## orthorhombic Ge3Si in Imm2
HSEsol results
theoretical energy band gap: 0.64 eV

## Li3N in P6/mmm
AM05 results
remark: without LO-TO splitting
highest-frequency Γ mode without LO–TO splitting: 672 1/cm

## rhombohedral Cd6Au in R-3, in the Cd6Cu lattice
PBEsol+SOC results
theoretical energy band gap: 0.00 eV

## NaLaTa2O6 in Fm-3m
HSEsol results
theoretical energy band gap: 0.00 eV

## triclinic TeS in P1, at 1.5 GPa
PET-OMAD-S (machine-learned potential) results
cell volume per atom: 24.7 A^3/atom

## rhombohedral Sc2GaAl3 in R-3m
PET-MAD-S 1.6 (machine-learned potential) results
remark: without LO-TO splitting
highest-frequency Γ mode without LO–TO splitting: 457 1/cm

## triclinic C10H6F6N2O2 in P-1, at 6 GPa
r²SCAN+D4 results
remark: doubtful: the cell isn't fully relaxed
mh* (harmonic average over directions): 2.332 mₑ

## monoclinic Cs3NaAu2Sb2 in Pm
DFT (r2SCAN) results
effective mass of electrons: 0.47 mₑ

## trigonal Li3AcAs2 in P-3m1
SevenNet-l3i5 (machine-learned potential) results
bulk modulus K: 44 GPa

## rhombohedral LaCdPO in R-3m
DFT (PBEsol) results
cell volume per atom: 19.7 A^3/atom

## La3TiAl2O9 in P-3m1
DFT (r2SCAN) results
heat of formation: -3.60 eV per atom

## CrB-type NbB, (001) plane strained biaxially by +0.75%
AM05 results
mean density of states in a window of roughly ±0.2 eV centred on EF: 0.252 states/eV per atom
mean Fermi speed: 5.780 10⁵ m/s

## tetragonal Mg2Sc2Co in I4/mmm, at 8 GPa
DFT (PBEsol) results
remark: doubtful: the k-mesh, or the interpolation on it, may be too coarse
total magnetic moment per atom: 0.11 Bohr magnetons per atom

## orthorhombic Ta3NbW2Co2 in Pmm2
r²SCAN+rVV10 results
remark: doubtful: a missing or small moment may come from starting with too little spin, or none
mean density of states in a window of roughly ±0.2 eV centred on EF: 0.840 states/eV per atom

## hexagonal UHg2 in P6/mmm
DFT (PBEsol) results
remark: without LO-TO splitting
highest-frequency Γ mode without LO–TO splitting: 121 1/cm

## monoclinic GaBr2I in C2/m, in the ScBr2I lattice
MACE-MPA-0+D3(BJ) (machine-learned potential) results
Voigt–Reuss–Hill shear modulus: 4.57 GPa
Young's modulus E in the Hill approximation: 11.41 GPa
ν_VRH: 0.249

## orthorhombic V2NiRh in Cmcm, +1% strain applied along the [100] axis
PBEsol+DMFT results
long-time d-shell moment in the paramagnet (maximum over sites): 0.435 μ_B
max. d-shell μ_inst: 1.935 μ_B
quasiparticle mass enhancement: 1.452

## orthorhombic Ag2GeSTe2 in Cmc2_1, +0.8% strain applied along the [100] axis
PET-OMAD-S+D3(BJ) (machine-learned potential) results
energy relative to the unstrained structure: 0.134 meV per atom
uniaxial normal stress (compression negative): 0.203 GPa

## chalcopyrite LiInSe2
vdW-DF-C09 results
remark: doubtful: it includes the strain energy of another functional's geometry
heat of formation: -0.87 eV per atom

## monoclinic C4H10Cl2N6O4Zn in P2_1/c, at 4 GPa
DFT (r2SCAN) results
lowest zone-centre optic mode frequency (negative when imaginary): 51.07 1/cm
relative permittivity εr (electronic contribution, averaged over directions): 2.928
directionally averaged long-wavelength refractive index: 1.711

## Sr2SeI2 in R-3m
HSE06+D3 results
cell volume per atom: 39.4 A^3/atom

## monoclinic BaBiO3 in C2/m
hybrid DFT (HSE06) results
theoretical lowest direct band-gap energy E_dir: 1.994 eV

## InS in Pnnm, +1.5% uniaxial strain along [001]
DFT (LDA) results
theoretical lowest direct band-gap energy E_dir: 1.558 eV
measured: unstrained InS (orthorhombic, Pnnm): smallest direct gap 2.58 eV (single crystal, 10 K, optical absorption)

## cubic Mg2C in Fm-3m
hybrid DFT (HSE06) results
theoretical lowest direct band-gap energy E_dir: 2.377 eV